DFT results

MnO2 [Fm-3m] | HSE06 | total magnetic moment per atom: 1.00 μB per atom
TaNb4P5 [C2/m] | PET-OMat-S (machine-learned potential) | mean atomic volume: 16.6 A^3/atom
Ru, 16 GPa | PBEsol | relative change in volume ΔV/V0: -4.058 %
ordered CsSn0.5Ge0.5I3 [P4/m], -2% axial strain in the [001] direction | SevenNet-l3i5 (machine-learned potential) | mean atomic volume: 45.7 A^3/atom
PtSnZrSe6 [R3] | rev-vdW-DF2 | mean atomic volume: 24.8 A^3/atom
cubic double perovskite AlSr2SbO6 | PW91 | electron effective mass m*: 0.28 mₑ
rhombohedral Sb2Se3 | MACE-MPA-0+D3(BJ) (machine-learned potential) (remark: without LO-TO splitting) | highest-frequency Γ mode without LO–TO splitting: 207 cm⁻¹; vs measured: Sb2Se3 (orthorhombic Pbnm, Pnma): highest zone-centre phonon 213.3 cm⁻¹ (single crystal, Raman spectroscopy)
Cu | r2SCAN | near-Fermi-level density of states (DOS, window half-width ≈ 0.2 eV): 0.286 states/eV per atom | Fermi velocity averaged over the Fermi surface: 11.41 10⁵ m/s | Hill shear modulus: 57.58 GPa | VRH-averaged elastic modulus E: 154.5 GPa | elastic stiffness c11: 200.9 GPa | elastic stiffness c12: 143.6 GPa; vs measured: shear modulus 46 GPa (fcc), Young's modulus 129.8 GPa (isotropic), C11 168 GPa (fcc, single crystal, 298 K), C12 121 GPa (fcc, single crystal)
ZrSiC2 [P63mc] | r2SCAN | harmonic mean of the directional hole effective masses: 0.739 mₑ
PbAlAsSe [P4/mmm] | PBE | ρ_calc: 6.584 g cm⁻³ | average nearest-neighbor distance ⟨dNN⟩: 2.878 angstrom | unit-cell parameter a: 4.124 angstrom | cell parameter along the c axis: 5.756 angstrom | average nearest-neighbor distance at the 6-coordinate Pb site: 2.903 angstrom
TiSiN2O [Cc], +2.4% equibiaxial strain in (010) | r2SCAN | unit-cell parameter a: 9.775 angstrom | unit cell dimension b: 5.645 angstrom | cell parameter along the c axis: 5.206 angstrom | ρ_calc: 2.774 g cm⁻³ | average nearest-neighbor distance ⟨dNN⟩: 1.717 angstrom | minimum distance from Ti to its nearest neighbors: 1.838 angstrom
WTa [Pm-3m] | MACE-MPA-0 (machine-learned potential) | mean atomic volume: 17.1 A^3/atom
double perovskite MoCoBa2O6 | HSE06 | calculated band gap: 0.00 eV
Mg4Ta2Se9 [P-3c1] | SevenNet-0 (machine-learned potential) | lowest optical-branch frequency at the BZ center (negative for an imaginary mode): 22.55 cm⁻¹
BiAuHg2 [F-43m] | PET-OMat-S (machine-learned potential) | elastic stiffness c11: 43.57 GPa | elastic stiffness c12: 52.99 GPa | elastic stiffness c44: -13.60 GPa
trirutile Cr2TeO6 | PBE (remark: not the ground state) | unit-cell parameter a: 4.595 angstrom | cell parameter along the c axis: 9.152 angstrom | ρ_calc: 5.630 g cm⁻³ | average nearest-neighbor distance ⟨dNN⟩: 1.971 angstrom | minimum distance from Te to its nearest neighbors: 1.966 angstrom | d_max from Te to its first coordination shell: 1.979 angstrom; vs measured: a = 4.545, c = 8.995 Å (4 K, neutron powder diffraction)